First-principles data

compound; space group; method; volume per atom [Å³ per atom]; measured
rhombohedral Hf₄N₅Na; R3̄m; r2SCAN meta-GGA; 12; -
cubic Ni₆Sc₃Si₂; Im3̄m; r2SCAN meta-GGA; 14; -
hexagonal B₁₀N₄O₉; P6̄2m; r2SCAN meta-GGA; 12; -
hexagonal AsGeNi₂; P6̄m2; r2SCAN meta-GGA; 14; -
Ti24N31; C2/m; r2SCAN meta-GGA; 11; -
CaYHf3N5; R3m; r2SCAN meta-GGA; 13; -
monoclinic Al₆Ba₁₆CuS₄₀Sb₈Ta; Cm; HSEsol; 27; -
orthorhombic IrScZn; Cmcm; r2SCAN meta-GGA; 17; -
rhombohedral O₆TeW; R3̄; HSE06 hybrid DFT; 12; -
triclinic Be₂Cl₄S₃Se₃Sn₃; P1̄; r2SCAN meta-GGA; 28; -
orthorhombic GeSiTe; Cmcm; r2SCAN+D4; 27; -
trigonal AlB₂₆C₆MgN₂₀Na; P3; r2SCAN meta-GGA; 10; -
monoclinic Cd₂Na₃O₆Sb; C2/c; r2SCAN meta-GGA; 13; -
NaErPd6O8; Pm-3; r2SCAN meta-GGA; 12; -
CuPt7Sn8Te8; P1; r2SCAN+rVV10; 24; -
La16Ir15AsO48; P1; r2SCANh; 13; -
tetragonal Ru₂Si₂Tm; I4/mmm; r2SCAN meta-GGA; 16; -
PdSe; R-3m; r2SCAN meta-GGA; 20; PdSe (P42/mbc): volume = 19.50 Å³/atom (153 K, diffraction)
rhombohedral EuHg₇S₈Se₈Zn₈; R3m; HSEsol; 24; -
La32RuBi15Sb16; Pm-3m; r2SCAN+rVV10; 35; -
SnMoO4F2; P-1; r2SCAN+rVV10; 14; -
tetragonal B₂CuO₄; I4̄; r2SCAN+U; 8; B2CuO4 (I-42d): volume = 8.82 Å³/atom (diffraction)
monoclinic AgF₆GeNa; P2₁/c; HSE06 hybrid DFT; 15; -
monoclinic AgCd₂Ga₂LiS₆; Pc; HSE06 hybrid DFT; 22; -
Pd5RuTe4; C2; r2SCAN meta-GGA; 21; -
rhombohedral CInNb₂; R3̄m; DFT (PBEsol); 16; -
trigonal BiLa₃O₄S₂; P3m1; r2SCAN+rVV10; 19; -
BSb; F-43m; HSE06 hybrid DFT; 18; -
Ta2SbO6F3; P-3c1; r2SCAN meta-GGA; 14; -
orthorhombic InO₃Y; -; r2SCAN meta-GGA; 13; InO3Y (P63cm): volume = 13.86 Å³/atom (diffraction)
tetragonal Ac₂S₇Si₂; P4₁2₁2; HSE06 hybrid DFT; 26; -
cubic GaPtSi; F4̄3m; r2SCAN meta-GGA; 17; -